First-principles data

| Crystal | Space group | Case | Functional | Remark | Result | measured |
|---|---|---|---|---|---|---|
| tetragonal In₃PAs₂ | I-4m2, no. 119 | - | PET-OMat-S (machine-learned potential) | - | elastic constant C44 36.24 GPa; Poisson's ratio (Hill average) 0.272; Vickers hardness (empirical estimate) 4.165 GPa; longitudinal speed of sound in a polycrystal 4.160 km/s; transverse speed of sound in a polycrystal 2.328 km/s; elastic Debye temperature 252.4 K | - |
| Pb4Sn3Se2Te5 | R3m | - | HSE06 hybrid DFT | doubtful: the cell may not be fully relaxed | calculated smallest direct gap 0.637 eV | - |
| monoclinic As₃N₅ | C2/c, no. 15 | - | PET-MAD-S 1.6 (machine-learned potential) | without LO-TO splitting | highest zone-center phonon 1237 cm-1 | - |
| orthorhombic In₅Zn | Pmma, no. 51 | - | MACE-MPA-0 (machine-learned potential) | - | formation energy 0.04 eV/atom | - |
| tetragonal Rb₂LiAuH₆ | I4/mmm, no. 139 | under uniaxial strain of -1% in the [100] direction | HSE06 hybrid DFT | doubtful: two programs disagree under PBEsol | electron effective mass 0.89 m_e | - |
| Mg3In2Si3 | Immm | - | SG4 | - | volume 19.3 Å³/atom | - |
| orthorhombic MgZn₃STe₃ | Amm2, no. 38 | +2% strain along the [100] axis, no transverse cell relaxation | DFT (PBEsol) | - | calculated band gap 0.46 eV | - |
| rhombohedral GdKSe₂ | R-3m, no. 166 | at the lattice parameters of GdTlSe₂ | PBEsol+SOC | - | largest spin moment on one atom 6.733 μB; largest orbital moment on one atom, in size 0.043 μB | - |
| orthorhombic Cu₂MnHfS₄ | Fmm2, no. 42 | - | DFT (PBEsol) | - | hole mass (harmonic mean over directions) 1.099 m_e; shear modulus (Hill average) 15.19 GPa; Young's modulus (Hill average) 42.87 GPa; highest zone-centre vibration of the computed cell 367.7 cm⁻¹; largest spin moment on one atom 3.940 μB; Poisson's ratio (Hill average) 0.411 | - |
| tetragonal zircon BiVO₄ | I4₁/amd, no. 141 | - | PET-OMat-S (machine-learned potential) | - | volume 14.9 Å³/atom | volume = 14.63 Å³/atom (diffraction) |
| hexagonal Fe₃Sn | P6₃/mmc, no. 194 | (10-10) in-plane biaxial strain of -0.5% | HSE06 hybrid DFT | - | magnetic moment 2.17 μB/atom | Fe3Sn (P63/mmc): net moment = 1.7 μB/atom (at 2 K, by SQUID magnetometry, on a single crystal) |
| SnPbSSe | Pmmn | - | MS0 | doubtful: so small a gap may close between the k-points | calculated band gap 0.07 eV | - |